First-principles data

| crystal | symmetry | case | theory | remark | result | experimental value |
|---|---|---|---|---|---|---|
| CoPtPd2Si4 | #6 | +2% [010] uniaxial strain | PBEsol | - | average DOS within approximately ±0.2 eV of the Fermi level 0.252 states/eV per atom; E_strained − E_unstrained 1.385 meV per atom; uniaxial stress σ (positive in tension) 1.741 GPa | - |
| ZrVSi2 | #11 | - | LDA | - | average DOS within approximately ±0.2 eV of the Fermi level 0.637 states/eV per atom | - |
| NiCuIn | P3m1 | at 10 GPa | r²SCAN | - | average DOS within approximately ±0.4 eV of the Fermi level 0.451 states/eV per atom | - |
| Co4C2AsCl | P-6m2 | - | LDA | - | average DOS within approximately ±0.2 eV of the Fermi level 0.449 states/eV per atom | - |
| TaSnSe4 | #10 | - | r²SCAN | - | DOS at the Fermi level 0.469 states/eV per atom | - |
| CoCu | Pm-3m | - | PBEsol | - | average DOS within approximately ±0.2 eV of the Fermi level 0.866 states/eV per atom; mean Fermi speed 3.265 10⁵ m/s; spin polarization around the Fermi energy -69.22 %; highest spin magnetic moment among all atomic sites 1.407 Bohr magnetons; structural energy difference relative to the Cm form 136.4 meV per atom | - |
| Te2V2O9 | #43 | - | r²SCAN | - | highest spin magnetic moment among all atomic sites 0.000 Bohr magnetons | - |
| KF | #225 | biaxially strained by +1.2% in the (111) plane | PBE | - | lattice parameter along the a axis 5.446 Å; ρ_calc 2.390 g/cc; average nearest-neighbor distance 2.723 Å; shortest K nearest-neighbour distance 2.723 Å; maximum first-shell K–neighbour separation r_max 2.723 Å; strain component in the direction normal to (111) -1.044 % | unstrained KF (Fm-3m): a = 5.347 Å (298 K); unstrained KF (NaCl type, Fm-3m): density = 2.48 g/cm³ (293 K) |
| Cu3O4 | #227 | at the lattice parameters of Co3O4 | AM05 | - | total magnetic moment per atom 0.00 μ_B/atom | - |
| anatase TiO2 | I41/amd | - | r²SCAN | - | cell volume per atom 11.5 Å3/atom | volume = 11.36 Å³/atom (diffraction) |
| NaAgClBr | R3m | +1.5% biaxial strain in the (0001) plane, other dimensions held | HSE06@PBE | - | calculated bandgap 3.56 eV | - |
| A15 V3Si | #223 | - | LDA | - | cell volume per atom 12.2 Å3/atom | volume = 13.15 Å³/atom (diffraction) |
| MgCdSiGeO6 | #146 | - | PBE | - | calculated minimum direct energy gap 2.775 eV | - |
| Li2AuBi | #216 | - | PBE | - | cell volume per atom 19.8 Å3/atom | volume = 18.38 Å³/atom (diffraction) |
| LiFe6Ge4 | #166 | - | PBE | - | highest spin magnetic moment among all atomic sites 2.020 Bohr magnetons | - |
| InAl3Sb4 | #38 | -1% [001] uniaxial strain | GLLB-SC | - | calculated bandgap 1.37 eV | - |
| In2SeS | R3m | - | PBE+D3(BJ) | - | lowest zone-centre optic mode frequency (negative when imaginary) 41.62 1/cm | - |
| SnGe2SeTe2 | #156 | - | r2SCAN+rVV10 | doubtful: it includes the strain energy of another functional's geometry | formation energy per atom -0.17 eV atom⁻¹ | - |
| RuPdNiSi6 | #107 | - | SevenNet-0 (machine-learned potential) | - | formation energy per atom -0.39 eV atom⁻¹ | - |
| HfSiO4 | #113 | pressurized to 10 GPa | GLLB-SC | - | conduction-band effective mass 2.21 m_e | - |
| CuGeO2 | - | 2D sheet | SevenNet-0 (machine-learned potential) | - | formation energy per atom -0.79 eV atom⁻¹ | - |
| CdCl2 | #166 | - | HSE06 | - | calculated bandgap 4.65 eV | band gap = 6.4 eV (single crystal, near-normal-incidence reflectance) |
| In2GaSb3 | #9 | - | SevenNet-0 (machine-learned potential) | - | Debye temperature (elastic) 159.9 K | - |
| chalcopyrite MgSnAs2 | #122 | - | PBEsol | - | bulk modulus B 51 GPa | - |